DFT results

PBE predicts that substitutional niobium on the tantalum site (Nb$_{\mathrm{Ta}}$) in orthorhombic TaRe (space group Cmmm) (1/16 substitution) has a density of states within about 0.4 eV of the Fermi energy of 0.515 states/eV per atom. PBE gives a monoclinic Bi$_{4}$PO$_{4}$Cl(010) slab (space group C2/m) (3.9 Å thick) an electron affinity χ of 3.41 eV. LDA gives a monoclinic ZnGeN$_{2}$(010) slab (space group P2$_{1}$/c) (15.9 Å thick) a VBM depth below vacuum of 6.18 eV. PBEsol+D3 predicts that a sheet of BiSbSeTe2 (space group R3m) (1 layer) (remark: doubtful) has an electron affinity χ of 4.49 eV. PBEsol gives a (111)-oriented film of Au (thickness ≈ 7 Å) a lattice constant a of 2.886 Å, a mean nearest-neighbor separation of 2.883 Å and a vertical height h between the lowest and highest atoms of 4.705 Å. HSE06@PBE gives a hexagonal Y$_{2}$O$_{3}$(11-20) slab (space group P-3m1) (5.5 Å thick) a VBM depth below vacuum of 5.10 eV. PBE gives a neutral silicon-site vacancy (V$_{\mathrm{Si}}$) (site 2 of 5) in trigonal Sn$_{3}$Ge$_{4}$Si$_{5}$ (space group P3m1) (36-atom host supercell, chemical potentials taken from the elemental phases) a formation enthalpy of 0.94 eV. LDA gives a neutral zinc self-interstitial (Zn$_{\mathrm{i}}$) in 6H-ZnS (36-atom simulation cell, S-rich chemical potentials) a formation enthalpy of 4.94 eV. optB86b-vdW predicts that the (100) surface of RuSeTe (space group Pmn21) (7.9 Å film) (remark: doubtful) has a vacuum work function of 4.97 eV. rSCAN predicts that an orthorhombic TiNiAl$_{4}$(010) slab (space group Amm2) (5.9 Å thick) (remark: doubtful: it includes the strain energy of another functional's geometry) has a surface formation energy of 1.63 J m⁻². PBE gives TaSi3C4 (space group P3m1) a density of states within about 0.4 eV of the Fermi energy of 0.282 states/eV per atom. PET-OMat-S+D3(BJ) (machine-learned potential) predicts that monoclinic RbAuCl$_{3}$ (space group C2/m) has an atomic volume of 29.3 Å^3/atom. PBEsol predicts that a trigonal MgSnN$_{2}$(11-20) slab (space group P3m1) (5.1 Å thick) has a calculated energy gap of 0.33 eV. Experimentally, bulk MgSnN2 (alloy, Fm-3m) has a band gap of 2.3 eV. PBEsol predicts that rhombohedral YIn$_{2}$AlO$_{6}$ (space group R3) has an effective mass of electrons of 0.30 m₀. PET-OMAD-S (machine-learned potential) predicts that monoclinic GeSi$_{2}$N$_{4}$ (space group Pm) has an atomic volume of 11.1 Å^3/atom. PBEsol gives trigonal ordered Sn$_{0.5}$Ge$_{0.25}$Si$_{0.25}$ (space group P3m1) a density of states within about 0.4 eV of the Fermi energy of 0.150 states/eV per atom. r2SCAN predicts that a neutral actinium-site vacancy (V$_{\mathrm{Ac}}$) in hexagonal Ba$_{3}$Ac (space group P6$_{3}$/mmc) (cell size N$_{atoms}$ = 24) has a mean outward displacement of first-shell atoms from the defect site of -0.002 Å and a greatest distance moved by any host atom of 0.098 Å. PBE gives trigonal B$_{6}$As$_{2}$PSb$_{3}$ (space group P31m) a harmonic mean of the directional hole effective masses of 0.308 m₀, a G$_{VRH}$ of 102.5 GPa, a Young's modulus E in the Hill approximation of 236.9 GPa, a maximum zone-centre vibrational frequency of the computational cell of 707.4 cm-1, an enthalpy of mixing ΔH$_{mix}$ from the P3m1 end members B$_{2}$PSb and B$_{2}$AsSb of -5.413 meV atom⁻¹ and a ν$_{VRH}$ of 0.156. LDA predicts that a tetragonal Ir$_{4}$Pt(110) slab (space group I4/m) (12.9 Å thick) has a vacuum work function of 5.47 eV. r2SCAN gives Co2NiSi6 (space group P-3m1) a density of states within about 0.2 eV of the Fermi energy of 0.219 states/eV per atom. HSE06@PBE predicts that a monoclinic ordered Ge$_{0.5}$Si$_{0.5}$O$_{2}$(001) slab (space group P2$_{1}$/c) (7.0 Å thick) has a VBM depth below vacuum of 8.52 eV. HSE06@PBE predicts that a 2D slab of trigonal ordered GaSe$_{0.5}$S$_{0.5}$ (space group P3m1) (3 layers thick) has a calculated energy gap of 2.31 eV. revPBE predicts that hexagonal MoN (space group P6$_{3}$/mmc) has a density of states within about 0.4 eV of the Fermi energy of 0.429 states/eV per atom. PET-MAD-S 1.6 (machine-learned potential) predicts that a hcp Al(10-10) slab (12.3 Å thick) has a surface formation energy of 0.96 J m⁻². In the lab, Al (Fm-3m) shows a mean surface energy of 0.98 J/m².